- Ru2GeSi (space group P21), (100) surface, 4.8 Å film: PBEsol electron work function 4.61 eV
- hafnium titanate (space group Pmc21, No. 26), point defect O_i⁰, relative to the pure elements, supercell of 24 atoms: PBEsol formation energy 0.57 eV
- beta1-trinickel silicide, point defect Si_Ni⁰, Si-rich limit, 32-atom supercell: MACE-MPA-0 (machine-learned potential) formation energy -0.68 eV
- (100)-oriented t-hafnium(IV) oxide surface, film 8.9 angstroms in thickness: PBEsol calculated Eg^dir 3.348 eV [measured: bulk HfO2 (monoclinic, P21/c): smallest direct gap 5.61 eV (powder, 300 K, diffuse reflectance)]
- (010)-oriented Ag2 Ni3 Sn2 surface (space group Cm, No. 8), film 6.0 angstroms in thickness: LDA calculated band gap Eg 0.00 eV
- Ba2 Cl3 Mg2 P3 Sr2 (space group Cm, No. 8): r2SCAN (remark: doubtful: it includes the strain energy of another functional's geometry) excess enthalpy over a mechanical mixture of C2/m Ba4Mg2P3Cl3 and C2/m Sr4Mg2P3Cl3 2.264 meV/atom
- MoS2, Sb substituting for S in a sheet, 12.5% Sb: LAK total magnetization of the cell 1 μ_B, maximum local spin moment 0.151 μ_B
- (11-20)-oriented As1 Be1 Na1 surface (space group P63/mmc, No. 194), film 5.7 angstroms in thickness: PET-OMAD-S (machine-learned potential) specific surface energy 0.92 J m⁻²
- Rb4 S4 V1 (space group P-43m, No. 215): PBEsol (remark: doubtful) electronic DOS in a window of about ±0.4 eV centered on the Fermi energy 0.340 states/eV per atom, near-EF spin polarization 98.39 %
- dilithium iron tetrachloride (space group Cmmm, No. 65), point defect Cl_Li⁰, 28-atom supercell: PBEsol electronic DOS in a window of about ±0.4 eV centered on the Fermi energy 0.388 states/eV per atom, near-EF spin polarization -56.99 %, total magnetization of the cell 17.69 μ_B, maximum local spin moment 3.608 μ_B
- (11-20)-oriented Co1 Ni1 Pd1 surface (space group P3m1, No. 156), film 6.5 angstroms in thickness: PBEsol mean distance to the closest neighbouring atom 2.394 Å, film thickness t from the outermost nuclear positions 5.403 Å, min. internuclear distance 2.312 Å
- (010)-oriented M'-type yttrium orthotantalate surface, film 5.4 angstroms in thickness: PBEsol E_vac − E_CBM 3.05 eV